[PET-OMat-S (machine-learned potential)] A15 Cr3Si, (110) in-plane biaxial strain of -1.2%: volume = 11.3 Å³/atom [experiment: unstrained Cr3Si (Pm-3n): volume 11.81 Å³/atom (diffraction)]
[PET-OMat-S+D3(BJ) (machine-learned potential)] rhombohedral CaMgBiI (calcium magnesium bismuth iodide) (space group R-3m): volume = 33.5 Å³/atom
[GGA-PBEsol] orthorhombic ordered GeS0.25Se0.5Te0.25 (space group Cmmm): volume = 21.8 Å³/atom
[GGA-PBEsol] rhombohedral HgSiF6 (space group R-3): volume = 12.8 Å³/atom
[HSEsol] tetragonal Mg4RhCu intermetallic (space group I422): volume = 17.8 Å³/atom
[r²SCAN] CaCdOTe (space group P63mc): volume = 23.8 Å³/atom
[LDA] HfIr2Ga (space group I4/mmm), -0.8% biaxial strain in the (001) plane: volume = 14.9 Å³/atom
[LDA] Ga3AlSb4 (space group P3m1): volume = 27.9 Å³/atom
[r2SCAN+D3(BJ)] orthorhombic Zr3Sb (zirconium antimonide) (space group Pmmn): volume = 21.8 Å³/atom
[HSEsol] orthorhombic IrPtAl2 intermetallic (space group Cmmm): volume = 13.6 Å³/atom
[r2SCAN+rVV10] hexagonal BaPdAs (barium palladium arsenide) (space group P-6m2): volume = 25.8 Å³/atom
[r2SCAN+D3(BJ)] monoclinic ordered GaBr0.75Cl0.25 (space group Cm) (remark: doubtful: it relaxed to a cell whose proportions differ from the given one's by over 8%): volume = 28.6 Å³/atom
[GGA-PBEsol] tetragonal VRuSi (vanadium ruthenium silicide) (space group I4mm): volume = 12.5 Å³/atom
[r²SCAN] monoclinic ordered Mg0.25Cd0.25Zn0.5Te0.75Se0.25 (space group Cm): volume = 29.7 Å³/atom
[GGA-PBEsol] Au5Si (space group P-62m): volume = 16.7 Å³/atom
[GGA-PBEsol] Cs2H2S (space group I4/mmm): volume = 25.6 Å³/atom
[GGA-PBEsol] Sc2CuZn3 (space group R-3m): volume = 15.7 Å³/atom
[LDA] cubic HfPdNiGa intermetallic (space group F-43m): volume = 14.4 Å³/atom
[GGA-PBEsol] wolframite NiWO4, (001) in-plane biaxial strain of +2% (remark: not the ground state): volume = 10.6 Å³/atom [experiment: unstrained NiWO4 (P2/c): volume 10.65 Å³/atom (diffraction)]
[r²SCAN] tetragonal ZnSc4Zr intermetallic (space group P4/mmm): volume = 22.6 Å³/atom
[r²SCAN] orthorhombic ordered Hg0.25Zn0.75Se0.75Te0.25 (space group Pmm2): volume = 25.8 Å³/atom
[HSE06] Nb2MoRu (space group Fm-3m): volume = 15.9 Å³/atom
[r2SCAN+D3(BJ)] HfTiTe6 (space group Pm): volume = 28.1 Å³/atom
[BEEF-vdW] tetragonal ordered PbS0.5Se0.5 (space group I41/amd): volume = 29.3 Å³/atom
[mBEEF] tetragonal Ga2BiSb (gallium bismuth antimonide) (space group P-4m2) (remark: doubtful: the cell isn't fully relaxed): volume = 30.5 Å³/atom
[BEEF-vdW] alpha-cristobalite SiO2: volume = 14.5 Å³/atom [experiment: volume 14.40 Å³/atom (338 K, diffraction)]
[r²SCAN] tetragonal Ti2PtPdCu2Al2 (space group P-4m2): volume = 14.3 Å³/atom
[PET-OMat-S (machine-learned potential)] HfVB4 (space group Pmma), 2 + 2 superlattice: volume = 9.0 Å³/atom
[GGA-PBEsol] Cs2AgBiCl6 double perovskite: volume = 30.4 Å³/atom [experiment: volume 31.43 Å³/atom (293 K, diffraction)]
[PET-MAD-S 1.6 (machine-learned potential)] In6Bi2SbTe2Se (space group Cm): volume = 29.0 Å³/atom
[GGA-PBEsol] monoclinic Ca4H6BrCl (space group C2/m), (010) in-plane biaxial strain of -0.75%: volume = 13.8 Å³/atom
[HSE06] tetragonal Ti2NiPt intermetallic (space group P4mm): volume = 14.8 Å³/atom